DFT results

Calculations on AlScGaN3 [I4mm] with DFT-PBE yield a calculated largest gap near E_F of 0.832 eV and a calculated HOMO-LUMO gap of 0.832 eV.
Calculations on the (100) surface of Ga2AlSb3 [I-4m2] (8.8 Å film) with HSE06@PBE yield an electron affinity of 3.73 eV.
Calculations on a LuAl3(0001) slab [P6_3/mmc] (4.6 Å slab) with DFT-r2SCAN yield an average nearest-neighbour interatomic distance of 2.724 angstrom, a slab thickness between the outermost nuclei of 2.348 angstrom and a separation of the closest pair of atoms of 2.674 angstrom.
With DFT-r2SCAN, we obtain for a Ti2CoCuSb2(11-20) slab [R3m] (6.3 Å slab) a calculated bandgap energy of 0.00 eV.
With optB86b-vdW, we obtain for a neutral Ge vacancy (site 4 of 7) in Ge7Si [R3m] (32-atom cell, Ge-rich) (remark: doubtful: it includes the strain energy of another functional's geometry) a defect formation enthalpy ΔH_f of 1.73 eV.
Calculations on a chalcopyrite MgSiAs2(110) slab (10.5 Å slab) with HSEsol yield a calculated smallest valence-to-conduction band gap at the same k-point of 1.596 eV. As measured, bulk MgSiAs2 (I-42d) has a band gap of 1.83 eV.
Calculations on a free-standing 2D crystal of BAs [P3m1] (1L) with PW91 yield a m_e* of 0.16 m₀.
Calculations on neutral As on the Ga site (As(Ga)) in ordered In0.75Ga0.25P0.25As0.75 [R3m] (32-atom supercell, referenced to the pure elements) with DFT (LDA) (remark: doubtful: it includes the strain energy of another functional's geometry) yield a defect formation enthalpy ΔH_f of 1.48 eV.
With DFT-r2SCAN, we obtain for ordered K0.5Li0.5Ta0.5Nb0.5O3 [C2] (remark: doubtful) a directional harmonic mean hole mass ⟨1/m_h*⟩⁻¹ of 1.709 m₀.
Calculations on ordered Ta0.5Nb0.5 [Cmmm] with WC yield a DOS near E_F (about ±0.2 eV) of 1.386 states/eV per atom and an average Fermi velocity of 5.445 10⁵ m/s.
Calculations on a neutral Ga vacancy (V(Ga)) in ordered In0.5Ga0.25Al0.25P [P-42m] (32-atom supercell, referenced to the pure elements) with MACE-MPA-0 (machine-learned potential) yield a defect formation enthalpy ΔH_f of 3.14 eV.
With PET-MAD-S 1.6 (machine-learned potential), we obtain for Ti2Nb2CN3 [I4/mmm] a bulk modulus B_0 of 265 GPa.
Calculations on ordered Ba0.5Sr0.5ZrO3 [Fm-3m] with MACE-MPA-0 (machine-learned potential) yield a G_Hill of 86.69 GPa, a VRH Young's modulus of 218.8 GPa, a highest Gamma-point phonon wavenumber of the calculated cell of 779.7 cm^-1, an isotropic Poisson ratio (VRH) of 0.262, a longitudinal wave velocity of the polycrystalline aggregate of 6.968 km s⁻¹ and a transverse sound velocity v_t of the polycrystalline aggregate of 3.958 km s⁻¹.
Calculations on a free-standing 2D crystal of ordered Sb2Se1.5Te1.5 [C2/m] (1L) with r2SCAN+D3(BJ) (remark: doubtful) yield a directional harmonic mean hole mass ⟨1/m_h*⟩⁻¹ of 0.887 m₀.
Calculations on HfGeSi2O8 [P21] with MACE-MPA-0 (machine-learned potential) yield a Debye temperature Θ_D from the average sound velocity of 292.2 K.
With DFT-PBEsol, we obtain for N at the O position (N(O)) (next to 2 Ir and 1 Ru) in RuIrO4 [Cmmm] (-1.5% biaxial strain in the (100) plane ({110} in the parent tetragonal cell), 1/16 doping) a DOS near E_F (about ±0.4 eV) of 0.479 states/eV per atom.
With MS2, we obtain for an orthorhombic MnP(001) slab [Pnma] (11.7 Å slab) a DOS near E_F (about ±0.2 eV) of 0.467 states/eV per atom, a spin polarisation in the vicinity of the Fermi level of -28.01 % and a maximum local spin moment of 2.298 Bohr magnetons.
With DFT-PBEsol, we obtain for the (110) surface of rock-salt PbSe [Fm-3m] (15.4 Å film) an electron affinity of 4.43 eV. Experimentally, PbSe (Fm-3m) has an electron affinity of 4.2 eV.
With WC, we obtain for a neutral Ru vacancy (V(Ru)) (site 1 of 3) in Ru5CuAl6 [Cmmm] (24-atom supercell, referenced to the pure elements) (remark: doubtful: it includes the strain energy of another functional's geometry) a defect formation enthalpy ΔH_f of 1.75 eV.
Calculations on the (100) surface of KAlF4 [I-4m2] (11.0 Å film) with SevenNet-0 (machine-learned potential) yield a surface energy of 0.20 J/m^2.
Calculations on neutral P on the Al site (P(Al)) (next to 3 N) in Al3N2P [P3m1] (24 atoms/cell) with revPBE yield a DOS near E_F (about ±0.4 eV) of 0.172 states/eV per atom.
Calculations on Hf4CN [Cmmm] with DFT-r2SCAN yield a DOS near E_F (about ±0.4 eV) of 0.425 states/eV per atom.
Calculations on a ScAuGe(11-20) slab [P6_3mc] (8.6 Å slab) with rev-vdW-DF2 (remark: doubtful: the gap is so narrow that the bands may be crossed or inverted) yield a calculated bandgap energy of 0.08 eV.
With DFT-PBE, we obtain for C substituting for N (site 3 of 3) in BaSi6N8 [Imm2] (1 in 16) a length of lattice vector a of 7.985 angstrom, a lattice constant b of 9.537 angstrom, a unit cell dimension c of 4.901 angstrom, a mean dopant-site bond length (CN = 2) of 1.777 angstrom and an atomic volume change ΔΩ/Ω_0 of 0.907 %.